DFT results

| Crystal | Space group | System | Functional | Remark | Result | measured |
|---|---|---|---|---|---|---|
| intermetallic TaNbFe4Al2 | R-3m | - | PBEsol | doubtful: it includes the strain energy of another functional's geometry | enthalpy of formation -0.45 eV atom⁻¹ | - |
| WMo3S6Se2 | P3m1 | As substituting for Se (next to 3 W), 1 in 6 | PBE+D3(BJ) | - | lattice parameter a 3.184 Å; c-axis lattice parameter 24.30 Å; average bond length at the dopant site (3 nearest neighbors) 2.542 Å; relative variation of the volume per atom -0.505 % | - |
| Ti3Co2NiSi3 (titanium cobalt nickel silicide) | Amm2 | (110) slab, 7.0 Å film | PBE | - | mean nearest-neighbor separation 2.323 Å; slab thickness between the outermost nuclei 6.536 Å; shortest interatomic contact 2.229 Å | - |
| wurtzite BP | - | - | HSEsol | - | calculated Eg 1.71 eV | BP (adamantine, F-43m): band gap 2.0 eV (300 K) |
| Ti3CN2(100) slab | C2/m | 9.0 Å film | PET-OMat-S (machine-learned potential) | - | surface energy 3.15 J/m² | - |
| Ni | Fm-3m | (111) surface, 8.0 Å film | WC | doubtful: it includes the strain energy of another functional's geometry | surface energy 2.29 J/m² | Ni (Fm-3m): mean surface energy 1.94 J/m² (at melting point, in vacuum, zero creep) |
| Sn4Ge3 (tin germanide) | C2/m | (110) slab, 8.0 Å film | SCAN | doubtful: it includes the strain energy of another functional's geometry | surface energy 0.43 J/m² | - |
| Sn3SiGe3C | P3m1 | - | PBEsol | - | density ρ 5.414 g/cc; mean nearest-neighbor separation 2.408 Å; lattice parameter a 3.993 Å; c-axis lattice parameter 13.64 Å; average nearest-neighbor distance around Ge (CN = 4) 2.442 Å; average nearest-neighbor distance around C (CN = 4) 2.303 Å | - |
| Ti2PBr | P-6m2 | - | SevenNet-l3i5 (machine-learned potential) | doubtful: it relaxed to a cell whose proportions differ from the given one's by over 8% | single-crystal elastic constant C44 115.0 GPa; Voigt-Reuss-Hill Poisson ratio ν_VRH 0.211; vL (polycrystal) 6.373 km/s; transverse sound velocity vt of the polycrystalline aggregate 3.856 km/s; Debye temperature (elastic) 499.2 K | - |
| Nb2WMoS8 | Pmm2 | - | r2SCAN+rVV10 | - | density of states N(E) averaged over approximately EF ± 0.4 eV 0.462 states/eV per atom | - |
| ZrTe5 (zirconium telluride) | Cmcm | neutral zirconium vacancy (V_Zr), 36-atom cell, Te-rich | rev-vdW-DF2 | doubtful | formation energy E_f 1.53 eV | - |
| LuF3 | P-3m1 | (10-10) surface, 9.9 Å film | PBEsol | - | EA 2.12 eV | - |
| HfZrNbS6 (hafnium zirconium niobium sulfide) | Cm | sheet, 1 layer | PBE+D3(BJ) | - | calculated Eg 0.00 eV | - |
| Y2Sc3AlN6 (yttrium scandium aluminum nitride) | C2/m | - | PBE | without LO-TO splitting | highest optical phonon frequency at Γ 614 cm-1 | - |
| wurtzite SiC(11-20) slab | - | 7.7 Å film, hydrogen-capped | PET-OMAD-S (machine-learned potential) | - | γ (relative to bulk and molecular H2) -0.025 J/m² | - |
| W4SeTe7 | Pm | molybdenum replacing tungsten (Mo_W) (site 1 of 4), 1 in 8 | r²SCAN | - | calculated maximum gap around the Fermi energy 0.873 eV; calculated energy gap between occupied and unoccupied states 0.873 eV | - |
| SnHfPtSe6 (tin hafnium platinum selenide) | - | sheet | PBEsol | - | mean nearest-neighbor separation 2.577 Å; height difference Δz between the highest and lowest atoms 3.297 Å; lattice parameter a 3.737 Å; lattice parameter b 18.74 Å; average nearest-neighbor distance around Pt (CN = 6) 2.533 Å; average nearest-neighbor distance around Hf (CN = 6) 2.666 Å | - |
| AlIn3Se4 (aluminum indium selenide) | - | sheet | rev-vdW-DF2 | - | calculated maximum gap around the Fermi energy 1.610 eV; calculated energy gap between occupied and unoccupied states 1.610 eV | - |
| intermetallic MgYGa(10-10) slab | P-62m | 6.2 Å film | LDA | - | surface energy 1.50 J/m² | - |
| LuAlO3 (lutetium aluminum oxide) | Imma | - | PBE | doubtful: it includes the strain energy of another functional's geometry | enthalpy of formation -3.17 eV atom⁻¹ | - |
| MgZn4O5 (magnesium zinc oxide) | R3m | neutral oxygen vacancy (V_O) (site 3 of 5), 30-atom cell, from the pure elements | MACE-MPA-0 (machine-learned potential) | - | formation energy E_f 4.29 eV | - |
| HfTiO4 (hafnium titanium oxide) | I4_1md | (110) slab, 4.7 Å film | SCAN | - | EA 3.99 eV | - |
| GaAl3N4 | P-42m | under -3% of biaxial strain in the (001) plane | PBEsol | - | lattice parameter a 4.275 Å; c-axis lattice parameter 4.543 Å | - |
| MnS (manganese sulfide) | Fm-3m | (110) slab, 5.1 Å film | LDA | - | density of states N(E) averaged over approximately EF ± 0.2 eV 0.917 states/eV per atom; spin polarization around the Fermi energy -50.43 %; largest single-site spin moment (m_max) 2.807 μ_B | - |
| B2 RuAl | Pm-3m | - | PBE | - | average volume per atom 13.6 Å3/atom | volume 13.39 Å³/atom (diffraction) |
| Pd2SiGe | Pmc21 | - | r²SCAN | - | enthalpy of formation -0.45 eV atom⁻¹ | - |
| η-Sn4Au(001) slab | Ccce | 13.3 Å film | SevenNet-l3i5 (machine-learned potential) | - | surface energy 0.28 J/m² | - |
| Ta2ZrN3 (tantalum zirconium nitride) | P-62m | (10-10) slab, 18.3 Å film | PBE | - | density of states N(E) averaged over approximately EF ± 0.2 eV 0.353 states/eV per atom | - |
| 4H-PbI2 | P63mc | Cu substituting for Pb, 1 in 8 | PBE+D3(BJ) | doubtful | total spin magnetic moment of the cell 1 μ_B; largest single-site spin moment (m_max) 0.336 μ_B | - |
| GeSiO4(001) slab | P2_1 | 21.4 Å film | PBE | - | VBM depth below vacuum 8.07 eV | - |
| NbCrGe (niobium chromium germanide) | P-62m | (10-10) slab, 17.4 Å film | revPBE | doubtful: it includes the strain energy of another functional's geometry | surface energy 2.27 J/m² | - |
| HfSi2 (hafnium silicide) | - | (001) film, about 9 Å thick, with Zr for the outermost Hf | r²SCAN | - | density of states N(E) averaged over approximately EF ± 0.2 eV 0.333 states/eV per atom | - |